Task: estimate the vdW-DF-cx result for U3Si (I4/mcm).
Answer: magnetic moment per atom 0.00 μB/atom

Q: What does optB86b-vdW give for ferberite (FeWO4) (P2/c) (remark: in its own antiferromagnetic order)?
A: The magnetic moment per atom is 0.00 μB/atom.

Task: estimate the AM05 result for CuCd(SeO3)2 (P21/c) (remark: in its own antiferromagnetic order).
Answer: magnetic moment per atom 0.00 μB/atom

Q: What does r2SCANh give for YbAs (Fm-3m) (remark: in its own antiferromagnetic order)?
A: The magnetic moment per atom is 0.00 μB/atom.

Q: What does RPBE give for A15 V3Ge (Pm-3n)?
A: The magnetic moment per atom is 0.00 μB/atom.

Q: What does HSE06 hybrid DFT give for Mo2S3 (P21/m)?
A: The magnetic moment per atom is 0.05 μB/atom.

Task: estimate the rev-vdW-DF2 result for NbMn2 (P63/mmc) (remark: in its own antiferromagnetic order).
Answer: magnetic moment per atom 0.00 μB/atom

Q: What does rVV10 give for Ni3S2 (R32)?
A: The magnetic moment per atom is 0.00 μB/atom.

Task: estimate the rev-vdW-DF2 result for CoGa3 (P42/mnm).
Answer: magnetic moment per atom 0.00 μB/atom

Q: What does RPBE give for Ba2YbTaO6 (Fm-3m)?
A: The magnetic moment per atom is 0.10 μB/atom.

Task: estimate the HSE06 hybrid DFT result for C15 ZrCr2 (remark: in its own antiferromagnetic order).
Answer: magnetic moment per atom 0.00 μB/atom

Q: What does MS2 give for Heusler Mn2VGa?
A: The magnetic moment per atom is 0.50 μB/atom.
Experimentally, it has a net moment of 0.47 μB/atom (at 5 K, on a polycrystal).

Task: estimate the RPBE result for alpha′-NaV2O5 (remark: in its own antiferromagnetic order).
Answer: magnetic moment per atom 0.00 μB/atom

Q: What does r2SCANh give for pyrite CoS2?
A: The magnetic moment per atom is 0.33 μB/atom.
In the lab, it shows a saturation moment per atom of 0.3 μB (pyrite).

Task: estimate the BEEF-vdW result for kagome FeGe (remark: in its own antiferromagnetic order).
Answer: magnetic moment per atom 0.00 μB/atom
Experiment gives FeGe (B20, P213) a saturation moment per atom of 0.5 μB (bulk, field-saturated helimagnet).

Q: What does HSE06+D3 give for GdN (Fm-3m)?
A: The magnetic moment per atom is 3.50 μB/atom.
Experimentally, GdN (Fm-3m) has a saturation moment per atom of 3.3 μB (0 K).

Task: estimate the r2SCAN meta-GGA result for Fe2As (P4/nmm) (remark: in its own antiferromagnetic order).
Answer: magnetic moment per atom 0.00 μB/atom

Task: estimate the AM05 result for Nd3Te4 (I-43d) (remark: 4f moments left out).
Answer: magnetic moment per atom 0.00 μB/atom

Q: What does r2SCANh give for Sr2CuO2Br2 (I4/mmm) (remark: in its own antiferromagnetic order)?
A: The magnetic moment per atom is 0.00 μB/atom.

Task: estimate the optB86b-vdW result for Ni2TiAl (Fm-3m).
Answer: magnetic moment per atom 0.00 μB/atom

Q: What does DFT-LDA give for rock-salt FeO (remark: in its own antiferromagnetic order)?
A: The magnetic moment per atom is 0.00 μB/atom.

Task: estimate the HSE06 hybrid DFT result for Pd.
Answer: magnetic moment per atom 0.48 μB/atom

Q: What does DFT (PBEsol) give for Cu2MnAl Heusler alloy (Fm-3m)?
A: The magnetic moment per atom is 0.85 μB/atom.
Measurements on it find a saturation moment per atom of 1 μB (extrapolated to 0 K).

Task: estimate the HSE06 hybrid DFT result for CsGdZnTe3 (Cmcm) (remark: in its own antiferromagnetic order).
Answer: magnetic moment per atom 0.00 μB/atom